DFT results

[DFT-LDA] Mg2CdZnSe4 (P3m1), Sb_Cd, 1 in 4 (remark: doubtful: the moment doesn't fit the electron count, so bands are partly filled on this k-mesh): total magnetization of the cell = 0.653 μB, maximum local spin moment = 0.456 μB
[r²SCAN] SrMgPd2 (R-3m), (11-20) surface, 4.5 Å film: ⟨dNN⟩ = 2.742 Å, distance between the top and bottom atomic planes of the slab = 2.447 Å, minimum nearest-neighbour distance = 2.623 Å
[HSE] Sc4InAlN6 (P2/m): calculated widest gap in the density of states around EF = 1.915 eV, calculated E_gap (HOMO-LUMO) = 1.915 eV
[MACE-MPA-0 (machine-learned potential)] InGeTe3 (P21/m) (remark: doubtful: it relaxed to a cell whose proportions differ from the given one's by over 8%): Voigt–Reuss–Hill shear modulus = 6.58 GPa, E_VRH = 17.72 GPa, VRH Poisson's ratio = 0.346, polycrystalline longitudinal sound velocity = 2.221 km s⁻¹, transverse sound velocity vt of the polycrystalline aggregate = 1.078 km s⁻¹, Debye temperature from elastic constants = 112.0 K [experimental value: InGeTe3 (R-3): longitudinal speed of sound 2.842 km/s (polycrystal), transverse speed of sound 1.709 km/s (polycrystal)]
[HISS] SrHOI (P63mc): calculated Eg = 5.0 eV
[DFT-LDA] Ti3Ni3Ge2Si (P-62m), (10-10) surface, 5.3 Å film: calculated Eg = 0.0 eV
[BEEF-vdW] padmaite (PdBiSe), Pt_Pd, 1 in 8: density of states N(E) averaged over approximately EF ± 0.4 eV = 0.413 states/eV per atom
[HSE] 6H-barium metatitanate: calculated widest gap in the density of states around EF = 3.316 eV, calculated E_gap (HOMO-LUMO) = 3.316 eV [experimental value: BaTiO3 (P4mm): band gap 3.2 eV]
[GGA-PBEsol] InGeGaTe3 (P3m1): compression modulus = 50 GPa
[HSE] tungsten monoboride (WB), (100) slab, about 10 Å thick, with Fe for the outermost W: calculated Eg = 0.0 eV
[r²SCAN] BaRuP (P4/nmm), (101) surface, 11.2 Å film: ⟨dNN⟩ = 2.596 Å, distance between the top and bottom atomic planes of the slab = 10.02 Å, minimum nearest-neighbour distance = 2.285 Å
[GGA-PBEsol] Nb2Rh5Pt5 (C2/m): density of states N(E) averaged over approximately EF ± 0.4 eV = 0.861 states/eV per atom, Voigt–Reuss–Hill shear modulus = 137.9 GPa, E_VRH = 355.7 GPa, VRH Poisson's ratio = 0.289, polycrystalline longitudinal sound velocity = 5.419 km s⁻¹, transverse sound velocity vt of the polycrystalline aggregate = 2.950 km s⁻¹
[HSE] Mg3La3Ir2Au (P31m), neutral Mg interstitial, 27-atom cell, from the pure elements (remark: doubtful: it includes the strain energy of another functional's geometry): E_form = 2.9 eV
[r²SCAN] BaGa2Se4 (Cccm): lattice parameter a = 6.299 Å, b = 11.40 Å, length of lattice vector c = 11.46 Å
[r2SCAN+SOC] VPtB (Cmcm), (100) surface, 9.3 Å film (remark: doubtful: it includes the strain energy of another functional's geometry): surface formation energy = 2.9 J m-2
[GGA-PBEsol] cobalt monoboride (CoB) (Pnma), (110) surface, 6.5 Å film: surface formation energy = 3.1 J m-2
[DD-r2SCANH] ZnGa2S4 (P-42m): calculated widest gap in the density of states around EF = 3.668 eV, calculated E_gap (HOMO-LUMO) = 3.668 eV
[r²SCAN] NaSO4 (P-1): calculated smallest direct gap = 4.607 eV
[EV93] Nb2Se3Te (P-6m2): density of states N(E) averaged over approximately EF ± 0.4 eV = 0.789 states/eV per atom
[r2SCAN+D3(BJ)] V2CrS6 (C2/m), nanosheet, 2 layers (remark: doubtful: the cells may differ in a second way, such as a distortion that only some of them made, so their differences needn't come from the stated change): density of states N(E) averaged over approximately EF ± 0.2 eV = 0.228 states/eV per atom, near-EF spin polarization = 75.82 %, maximum local spin moment = 2.549 μB
[HSE] Sn3Br2I4 (P-3m1): calculated widest gap in the density of states around EF = 2.288 eV, calculated E_gap (HOMO-LUMO) = 2.288 eV
[v2-sregTM] diuranium trinitride (U2N3) (P-3m1), W_U, 1 in 12: density of states N(E) averaged over approximately EF ± 0.4 eV = 0.914 states/eV per atom, near-EF spin polarization = 61.78 %, total magnetization of the cell = 17.86 μB, maximum local spin moment = 1.857 μB
[RS-DDH] In6Se5S (P3m1), P_S, 1 in 4: total magnetization of the cell = 1 μB, maximum local spin moment = 0.217 μB
[GGA-PBEsol] NiAg2Cu4 (Cm): density of states N(E) averaged over approximately EF ± 0.4 eV = 0.450 states/eV per atom
[optB86b-vdW] NbW2Ge2Si4 (I4mm), (110) surface, 9.2 Å film (remark: doubtful: it includes the strain energy of another functional's geometry): surface formation energy = 2.3 J m-2
[r²SCAN] V3Cr (P4/mmm), Ti_V (14-fold site), 1 in 24: density of states N(E) averaged over approximately EF ± 0.4 eV = 1.369 states/eV per atom
[SCAN] keatite (silicon(IV) oxide) (remark: doubtful: it includes the strain energy of another functional's geometry): ΔEf = -3.1 eV per atom [experimental value: SiO2 (alpha quartz, P3121): formation enthalpy -910.94 kJ/mol]
[DFT-LDA] Ti4Al3 (Cmmm), neutral V_Ti (15-fold site), 28-atom cell, Al-rich (remark: doubtful: it includes the strain energy of another functional's geometry): E_form = 2.9 eV
[GGA-PBEsol] Al3PAsSb (P3m1), under +2.4% of biaxial strain in the (0001) plane (on the ordered crystal's own axes): lattice parameter a = 4.175 Å, length of lattice vector c = 9.897 Å
[r²SCAN] ZrTi4N2 (R-3m), neutral V_Ti (site 1 of 2), 28-atom cell: average outward displacement of the defect's nearest neighbors = 0.063 Å, maximum host-atom displacement Δr_max = 0.104 Å
[HSE] Ca3TaN3 (Cmcm), (001) surface, 12.7 Å film: E_vac − E_CBM = 2.7 eV
[GGA-PBEsol] K2BF6 (Cm), (010) surface, 7.8 Å film: work function φ = 7.2 eV